DFT results

barium magnesium arsenide (Ba2MgAs2) (No. 36); DD-RSH-CAM; calculated widest gap near the Fermi level 1.532 eV; calculated gap between filled and empty levels 1.532 eV
akimotoite (MgSiO3) (No. 148); PBEsol+SOC; calculated widest gap near the Fermi level 6.132 eV; calculated gap between filled and empty levels 6.132 eV; vs experimental value: MgSiO3 (enstatite, Pbca): band gap = 8.8 eV (300 K, normal-incidence specular reflectance)
indium gallium aluminum phosphide (InGa3Al2P6) (No. 25), substitutional S on the P site (S(P)) (site 6 of 6), 16.7% S-doped; r²SCAN; calculated widest gap near the Fermi level 1.493 eV; calculated gap between filled and empty levels 0.000 eV
ordered In0.375Ga0.625As (No. 1), neutral As vacancy (V(As)) (site 8 of 8), supercell size: 32 atoms; r²SCAN; calculated widest gap near the Fermi level 0.423 eV; calculated gap between filled and empty levels 0.000 eV
Ga2Al5P4As3 (No. 1), neutral Al vacancy (V(Al)) (site 5 of 5), supercell size: 28 atoms; r²SCAN (remark: doubtful: the moment doesn't fit the electron count, so bands are partly filled on this k-mesh); calculated widest gap near the Fermi level 1.335 eV; calculated gap between filled and empty levels 0.000 eV
sodium cobalt tin oxide (Na2CoSnO4) (No. 10), substitutional Sb on the Sn site (Sb(Sn)), 1 in every 4 substituted; r²SCAN (remark: doubtful); calculated widest gap near the Fermi level 0.587 eV
indium gallium phosphide (In5GaP6) (No. 3), substitutional As on the P site (As(P)) (next to 1 Ga and 3 In), 1 in every 12 substituted; DD-RSH-CAM; calculated widest gap near the Fermi level 1.416 eV; calculated gap between filled and empty levels 1.416 eV
SiSe2 (P21/c); BEEF-vdW; calculated widest gap near the Fermi level 2.460 eV; calculated gap between filled and empty levels 2.460 eV; vs experimental value: SiSe2 (phase not stated): band gap = 2.4 eV
ordered Hg0.5Zn0.5Se (No. 31), neutral Se vacancy (V(Se)) (next to 3 Hg and 1 Zn), supercell size: 32 atoms; r²SCAN0; calculated widest gap near the Fermi level 2.410 eV; calculated gap between filled and empty levels 2.410 eV
strontium lead hafnium oxide (SrPbHf2O6) (No. 38); GW (G0W0 from r²SCAN); calculated widest gap near the Fermi level 4.742 eV; calculated gap between filled and empty levels 4.742 eV
Rb2Mn3S4 (Ibam); HSE (remark: not the ground state); calculated widest gap near the Fermi level 2.505 eV; calculated gap between filled and empty levels 2.505 eV; largest spin moment on one atom 4.483 μB
rubidium potassium zinc germanide (RbKZnGe) (No. 38), neutral K interstitial (K(i)), supercell size: 32 atoms; GGA-PBEsol; calculated widest gap near the Fermi level 0.396 eV; calculated gap between filled and empty levels 0.000 eV
potassium iridium oxide (K3Ir2O6) (No. 148); HSE (remark: doubtful); calculated widest gap near the Fermi level 0.549 eV
K3ReC4N4O2 (No. 2); r²SCAN+rVV10; calculated widest gap near the Fermi level 2.817 eV; calculated gap between filled and empty levels 2.817 eV
AgCNS (Pnnm), Hg substituting for Ag, 1 in 8; MS1 (remark: doubtful: the moment doesn't fit the electron count, so bands are partly filled on this k-mesh); calculated widest gap near the Fermi level 1.612 eV; calculated gap between filled and empty levels 0.000 eV; vs experimental value: AgCNS (C2/c): band gap = 3.4 eV (powder, nanostructure, diffuse reflectance)
ordered PbSnSe0.25Te1.75 (No. 8), neutral antisite Pb on the Te sublattice (Pb(Te)) (site 1 of 7), supercell size: 48 atoms; HSE (remark: doubtful: the cells may differ in a second way, such as a distortion that only some of them made, so their differences needn't come from the stated change); calculated widest gap near the Fermi level 0.328 eV; calculated gap between filled and empty levels 0.031 eV
Cd5Zn3Se8 (P3m1), neutral Zn interstitial, 48-atom cell; HSE; calculated widest gap near the Fermi level 0.852 eV; calculated gap between filled and empty levels 0.654 eV
monoclinic Cu2SiS3 (No. 9), substitutional Sn on the Si site (Sn(Si)), 1 in every 6 substituted; r²SCAN; calculated widest gap near the Fermi level 0.991 eV; calculated gap between filled and empty levels 0.991 eV; vs experimental value: undoped Cu2SiS3 (Cc): band gap = 2.56 eV (powder)
K3H2GeNO3 (No. 2), neutral H vacancy (V(H)) (site 2 of 2), supercell size: 40 atoms; GW (G0W0 from HSE06); calculated widest gap near the Fermi level 4.278 eV; calculated gap between filled and empty levels 4.278 eV
Na2AgAsS4 (No. 82); r²SCAN; calculated widest gap near the Fermi level 1.500 eV; calculated gap between filled and empty levels 1.500 eV
rocksaline MgMoN2, substitutional Pd on the Mg site (Pd(Mg)), 1 in every 8 substituted; HSE; calculated widest gap near the Fermi level 0.786 eV
ThOI2 (No. 160), neutral I vacancy (V(I)) (site 2 of 2), supercell size: 28 atoms; DFT-LDA; calculated widest gap near the Fermi level 1.526 eV; calculated gap between filled and empty levels 0.000 eV
Rb2GeAs2 (No. 72), neutral As vacancy (V(As)), supercell size: 30 atoms; GW (G0W0 from r²SCAN); calculated widest gap near the Fermi level 1.095 eV; calculated gap between filled and empty levels 1.095 eV
NaZnSeH (No. 166); HSE; calculated widest gap near the Fermi level 3.300 eV; calculated gap between filled and empty levels 3.300 eV
rhombohedral In2O3; TASK; calculated widest gap near the Fermi level 2.809 eV; calculated gap between filled and empty levels 2.809 eV; vs experimental value: band gap = 3.0 eV (corundum type, approximate)
ZnIn2GeO6 (No. 146), substitutional Cd on the In site (Cd(In)) (site 1 of 2), 1 in every 8 substituted; DFT-LDA; calculated widest gap near the Fermi level 1.297 eV; calculated gap between filled and empty levels 0.000 eV
alpha-Ge3N4, substitutional Ta on the Ge site (Ta(Ge)) (site 2 of 2), 1 in every 12 substituted; r²SCAN+D3(BJ)-ATM; calculated widest gap near the Fermi level 2.786 eV; calculated gap between filled and empty levels 0.000 eV
β-V2O5 (P21/m), Pb substituting for V (4-fold site), 1 in 8; vdW-DF2 (remark: doubtful); calculated widest gap near the Fermi level 0.887 eV; vs experimental value: undoped V2O5 (Pmmn): band gap = 2.23 eV
indium gallium aluminum nitride (InGa2Al4N7) (No. 160), neutral Al vacancy (V(Al)) (site 4 of 4), supercell size: 42 atoms; HSE; calculated widest gap near the Fermi level 0.603 eV; calculated gap between filled and empty levels 0.125 eV; net spin moment of the cell 3 μB; largest spin moment on one atom 0.589 μB
InGa5Al2N8 (C222), neutral N-on-Ga antisite (site 2 of 3), 32-atom cell; HSE; calculated widest gap near the Fermi level 1.435 eV; calculated gap between filled and empty levels 1.435 eV
Cs2Hg3Ge2S8 (No. 2), neutral Ge vacancy (V(Ge)), supercell size: 30 atoms; GW (G0W0 from r²SCAN); calculated widest gap near the Fermi level 2.850 eV; calculated gap between filled and empty levels 2.850 eV
indium aluminum antimonide (In2Al5Sb7) (No. 44); HSE; calculated widest gap near the Fermi level 1.576 eV; calculated gap between filled and empty levels 1.576 eV